First-principles data

When a neutral interstitial B atom (Bᵢ) in Ti₃CN₂ [P-3m1] (24-atom supercell, referenced to the pure elements) is calculated with DFT-LDA (remark: doubtful: it includes the strain energy of another functional's geometry), the defect formation energy is 2.55 eV.
When W₃MoSe₆Te₂ [Pm] is calculated with r²SCAN+D3(BJ), the mean electron mass is 0.65 electron masses.
When the (10-11) surface of BaCd2Sb2 [P-3m1] (7.5 Å film) is calculated with DFT (PBE), the theoretical smallest direct gap is 0.879 eV.
We ran DFT (PBEsol) on a (101) slab of bismuth oxytelluride (with a thickness of about 8 Å, orientation given in the ordered crystal's own axes) and found that its theoretical smallest direct gap is 1.136 eV.
When a freestanding sheet of GeAsSe [Pnna] (1 ML) is calculated with HSE06@PBE, the theoretical band gap is 2.74 eV.
When Fe₃Co₃IrIn [Pmmm] is calculated with SevenNet-l3i5 (machine-learned potential), the highest zone-centre vibration of the computed cell is 263.8 cm⁻¹.
We ran DFT (PBE) on Mg-site Ga (Ga_{Mg}) (site 2 of 2) in Mg₅ZnO₆ [P31m] (x_Ga = 6.67%) and found that its theoretical widest gap near the Fermi level is 2.638 eV and its theoretical gap between filled and empty levels is 0.000 eV.
We ran DFT (PBE) on the (11-20) surface plane of Cd₂SSe [R-3m] (7.9 Å slab) and found that its surface energy is 0.42 J/m².
When the (11-20) surface of Al2PAs [R3m] (9.9 Å film) is calculated with DFT (PBE), the electron affinity is 4.58 eV.
When Cs₂SnPbI₆ [P4/mmm] is calculated with DFT (PBEsol), the density is 4.690 g/cm³, the mean distance to the nearest neighbour is 3.347 Å, the mean distance from Sn to its 6 nearest neighbours is 3.085 Å and the mean distance from Pb to its 6 nearest neighbours is 3.126 Å.
We ran DFT (PBEsol) on SrPd₂P₂ [I4/mmm] and found that its volume is 17.2 Å³ per atom. Experiment gives SrPd2P2 (I4/mmm) a volume of 17.48 Å³/atom (diffraction).
We ran PBE+D3(BJ) on HfSeS [C2/m] and found that its density is 6.984 g/cm³, its mean distance to the nearest neighbour is 2.577 Å, its lattice constant a is 13.37 Å, its lattice constant b is 3.664 Å, its lattice constant c is 6.329 Å and its β of the conventional cell is 117.3 °.
We ran r2SCAN meta-GGA on a neutral vanadium vacancy (Vac_{V}) in copper vanadium selenide [P-43m] (32-atom supercell, referenced to the pure elements) and found that its defect formation energy is 5.16 eV.
We ran DFT (PBEsol) on a neutral Si-on-Mg antisite (Si_{Mg}) in magnesium silicide [Fm-3m] (24-site supercell) (remark: doubtful) and found that its net spin moment of the cell is 0.000 μB.
We ran non-SCC DFTB (tight binding) on the (0 1 0) surface plane of CSi₂ [C2/m] (8.1 Å slab) and found that its surface energy is 1.60 J/m².
When a neutral As-on-Sn antisite (As_{Sn}) in ZnSnAsSb [R3m] (28-atom supercell, referenced to the pure elements) is calculated with SevenNet-l3i5 (machine-learned potential), the defect formation energy is 0.46 eV.